Computed values

| Formula | Symmetry | Case | Method | Remark | Result | lab value |
|---|---|---|---|---|---|---|
| SrCu3Ge2 | C2/m | (110) facet, film 11.6 angstroms in thickness | WC | - | work function 3.1 eV | - |
| Hg2ZnTe3 | I-4m2 | (100) surface, 9.0 Å film | r²SCAN+D3(BJ) | - | IP 5.1 eV | - |
| La2ZrRh4Sb3 | P-4m2 | neutral lanthanum vacancy (VLa), 30-atom cell, chemical potentials of the pure elements | DFT-PBEsol | - | formation energy 3.9 eV | - |
| TaTiCoRu5 | Pm | - | DFT (r2SCAN) | - | electronic density of states near the Fermi level (within about 0.4 eV) 1.092 states/eV per atom; energy relative to the composition-weighted average of TaTiCo6 and TaTiRu6 in their Pmm2 forms 38.62 meV/atom | - |
| Zn3Ta2O8 | C2/c | gold-on-zinc substitution (AuZn) (site 2 of 2), 1 out of 6 | DSH | - | calculated maximum gap around the Fermi energy 3.367 eV; calculated HOMO-LUMO gap 3.367 eV; net magnetic moment of the simulation cell (spin only) 1 Bohr magnetons; highest spin moment of any atom 0.541 Bohr magnetons | undoped Zn3Ta2O8 (C2/c): band gap = 4.5 eV (powder, UV-Vis diffuse reflectance) |
| HfTa2WSi2 | Fmm2 | - | PET-OMAD-S (machine-learned potential) | - | incompressibility 190 GPa | - |
| Zr2MoN3 | C2/m | - | MACE-MPA-0 (machine-learned potential) | - | average volume per atom 12 Å^3/atom | - |
| MnFe3Ni3 | R3m | - | PET-OMat-S (machine-learned potential) | - | incompressibility 66 GPa | - |
| RhAsTe | P213 | (001) facet, film 9.2 angstroms in thickness | DFT-PBEsol | - | surface energy γ 1.0 J/m^2 | - |
| PbAl2ZrO6 | P-3m1 | (11-20) surface, 3.4 Å film | DFT (r2SCAN) | - | surface energy γ 0.4 J/m^2 | - |
| GaAl2N2As | P3m1 | neutral antisite nitrogen on the arsenic sublattice (NAs) (site 2 of 2), 48-atom cell, chemical potentials of the pure elements | SCAN | doubtful: it includes the strain energy of another functional's geometry | formation energy -1.9 eV | - |
| MgAg3 | C2/m | neutral Ag vacancy (site 1 of 3), 32-atom cell | DFT-PBEsol | - | electronic density of states near the Fermi level (within about 0.4 eV) 0.263 states/eV per atom | - |
| Mg3Y2Si3N8 | Pm | neutral magnesium vacancy (VMg) (site 2 of 2), 32-atom simulation cell | DFT-PBEsol | - | net magnetic moment of the simulation cell (spin only) 2 Bohr magnetons; highest spin moment of any atom 0.630 Bohr magnetons | - |
| FeCo4 | P-6m2 | palladium-on-cobalt substitution (PdCo) (site 1 of 5), with 12.5% palladium | TM | - | electronic density of states near the Fermi level (within about 0.4 eV) 1.004 states/eV per atom; spin polarization P close to the Fermi level -56.55 %; net magnetic moment of the simulation cell (spin only) 16.92 Bohr magnetons; highest spin moment of any atom 2.597 Bohr magnetons | - |
| Sn2Bi10Se9O12 | Cm | two widely spaced dopants | DFT-PBEsol | doubtful: the cells may differ in a second way, such as a distortion that only some of them made, so their differences needn't come from the stated change | pair binding energy (negative = bound) -0.363 eV | - |
| Ni3Se4O10Cl2 | C2/m | antimony-on-selenium substitution (SbSe), 1 out of 8 | DFT-PBEsol | not the ground state | energy of substitution -0.6 eV | - |